First-principles data

CdHgZn2S4 in P3m1 was studied in optB88-vdW, where its cell volume per atom equals 23 A^3/atom. cubic Na-In compound Na3In in No. 225 (fixed Na3Hg cell) was studied in WC, where its density of states within about 0.2 eV of the Fermi energy equals 0.566 states/eV per atom and its mean magnitude of the group velocity on the Fermi surface equals 6.354 10⁵ m/s. Within TPSS, L10 NiFe is found to have a density of states within about 0.2 eV of the Fermi energy of 0.611 states/eV per atom, a mean magnitude of the group velocity on the Fermi surface of 4.765 10⁵ m/s, a spin polarisation near the Fermi level of -48.12 % and a largest atomic spin magnetic moment of 2.665 μB. Experimentally, Fe0.5Ni0.5 (alloy, Fm-3m) has an ordered moment of 2.54 μB (single crystal, for Fe, 300 K, disordered, neutron scattering). Ba3Zr2TiO9 in P4/mmm (+0.5% uniaxial strain along [110]) was studied in rigid-ion Morse (force field), where its energy relative to the unstrained structure equals 0.269 meV/atom and its uniaxial tensile stress (negative in compression) equals 1.215 GPa. Within rev-vdW-DF2, trigonal vanadium tin zirconium selenide (VSnZrSe6) in No. 156 is found to have a density of states within about 0.2 eV of the Fermi energy of 0.379 states/eV per atom, a spin polarisation near the Fermi level of 62.84 % and a largest atomic spin magnetic moment of 1.327 μB. orthorhombic copper chromium tin sulfide (CuCrSnS4) in No. 74 was studied in PET-OMat-S (machine-learned potential), where its cell volume per atom equals 19 A^3/atom. Within GGA-PBE, cubic titanium disilicide in No. 225 is found to have a cell volume per atom of 18 A^3/atom. When TiSi2 (Fddd) is measured, the volume is 14.14 Å³/atom (diffraction). A 2D sheet of germanium telluride (under an in-plane biaxial strain of +2%) was studied in r²SCAN, where its computed smallest direct gap equals 1.146 eV. Within revPBE+D3, BiF3 in P63/mmc is found to have a cell volume per atom of 14 A^3/atom. Experiment gives BiF3 (Fm-3m) a volume of 12.09 Å³/atom (295 K, diffraction). Within GGA-PBE, layered lithium nickel oxide ((0001)-plane biaxial strain: +1.2%) is found to have a cell volume per atom of 9 A^3/atom. Within HSE03, rhombohedral Sc2InBN4 in No. 166 is found to have a computed smallest direct gap of 2.978 eV. hexagonal zinc germanium nitride in No. 187 was studied in GGA-PBE, where its ΔEf equals 0.4 eV atom⁻¹. Within GGA-PBEsol, monoclinic calcium hafnium aluminum antimonide (CaHfAl5Sb5) in No. 8 ((010)-plane biaxial strain: -0.5%) is found to have a density of states within about 0.4 eV of the Fermi energy of 0.428 states/eV per atom, an energy relative to the unstrained structure of 0.347 meV/atom and a direction-averaged in-plane stress σip (positive for tension) of -0.385 GPa. Within GGA-PBE, tetragonal rubidium lanthanum zirconium sulfide (RbLaZr2S6) in No. 123 is found to have a cell volume per atom of 25 A^3/atom. tetragonal Ta2Nb2CN3 in No. 123 was studied in r²SCAN, where its cell volume per atom equals 11 A^3/atom. Within DFT-LDA, orthorhombic zirconium tungsten silicide (ZrWSi2) in No. 47 is found to have a ρ of 8.914 g/cm³, an average nearest-neighbour interatomic distance of 2.607 Å, a unit-cell edge length a of 3.453 Å, a lattice parameter b of 3.906 Å, a length of lattice vector c of 4.574 Å and a mean bond length between the W site and its 12 nearest neighbours of 2.827 Å.